Simulation summary

Task: estimate the r2SCAN result for BaLa5Ir3 (C2/m).
Answer: density 7.34 g/cm³, signed distance to the hull of all other phases (positive above) 15 meV/atom and N(E_F) 0.68 per eV per atom

Task: estimate the r2SCAN result for tetragonal CoMnSi4 (P4/mmm, #123).
Answer: incompressibility 183 GPa

Task: estimate the r2SCAN result for the (3-1-21) face of rhombohedral CaBa2Rb6I12 (R-3, #148).
Answer: surface energy per unit area 0.14 J/m2

In the lab, Cd2Ta2O7 (Fd-3m) shows a volume of 12.71 Å³/atom (diffraction).
Task: estimate the r2SCAN result for Cd2Ta2O7 (Fd-3m).
Answer: volume 12.8 Å³/atom

Task: estimate the r2SCAN result for the (001) face of tetragonal CoFe3Li4As4 (P-42m, #111) (same facet, different termination).
Answer: surface energy per unit area 1.16 J/m2

Task: estimate the r²SCAN+U result for MnScTiO5 (Pbam).
Answer: magnetization M 0.00 μ_B/atom

Task: estimate the r2SCAN result for the (210) surface of VCoSi (Pnma).
Answer: vacuum work function 4.83 eV

Task: estimate the r2SCAN result for the (010) face of monoclinic MoLaN3 (Cm, #8).
Answer: surface energy per unit area 1.35 J/m2

Q: What does r2SCAN give for orthorhombic Pt3Ru2V5 (Cmmm, #65)?
A: The magnetization M is 0.00 μ_B/atom.

In experiments on CoTe2 (Pnnm), the volume is 21.60 Å³/atom (diffraction).
Q: What does r²SCAN+D4 give for mattagamite (cobalt ditelluride)?
A: The volume is 22.1 Å³/atom.

Q: What does r²SCAN+rVV10 give for monoclinic TaGaPtTe5 (Cm, #8)?
A: The magnetization M is 0.00 μ_B/atom.

Q: What does r2SCAN give for monoclinic Cr22CoCd7S40 (Cm, #8)?
A: The min(E_non-FM) − E_FM is -22 meV per magnetic atom.

Task: estimate the derived from r²SCAN and from the RPA on the volume (on r²SCAN's orbitals) result for tetragonal PtCs2I4Cl2 (P42/mnm, #136).
Answer: relative shrinkage in the random-phase approximation (RPA) 5.6 %

Q: What does r2SCAN give for rhombohedral Fe4CrNb2Zr (R3m, #160)?
A: The heat of formation is 0.00 eV atom⁻¹.

Measurements on Bi2Se3 (R-3m) find a volume of 28.38 Å³/atom (diffraction).
Q: What does r²SCAN+rVV10 give for orthorhombic Bi2Se3 (bismuth triselenide) (Pnnm, #58)?
A: The volume is 28.5 Å³/atom.

Task: estimate the r2SCAN result for triclinic TaAl3Y2Sr2O12 (P1, #1).
Answer: calculated band gap 4.34 eV

Task: estimate the r2SCAN result for TiRh4Al3 (P4/mmm).
Answer: incompressibility 213 GPa

Q: What does r2SCAN give for the (101) face of tetragonal FeCuCa2O3S (P4/nmm, #129)?
A: The surface energy per unit area is 0.91 J/m2.

In the lab, ZrN (Fm-3m) shows a work function of 3.9 eV.
Q: What does PBEsol give for the (10-11) surface of ZrN (P63/mmc)?
A: The vacuum work function is 3.67 eV.

Q: What does r²SCAN+rVV10 give for the (010) surface of S (Pnnm)?
A: The surface energy per unit area is 0.14 J/m2.

Task: estimate the r2SCAN result for the (310) face of tetragonal MnHf5Sb2 (I4/mcm, #140).
Answer: surface energy per unit area 1.44 J/m2

Task: estimate the r2SCAN result for monoclinic Cu3Ru3Ti4 (P2/m, #10).
Answer: volume 13.9 Å³/atom

Q: What does r²SCAN+U give for TiRuO4 (Cc)?
A: The magnetization M is 0.00 μ_B/atom.

Q: What does r2SCAN give for the (101) face of orthorhombic LiK2RbGe2Si2 (Pnma, #62)?
A: The surface energy per unit area is 0.32 J/m2.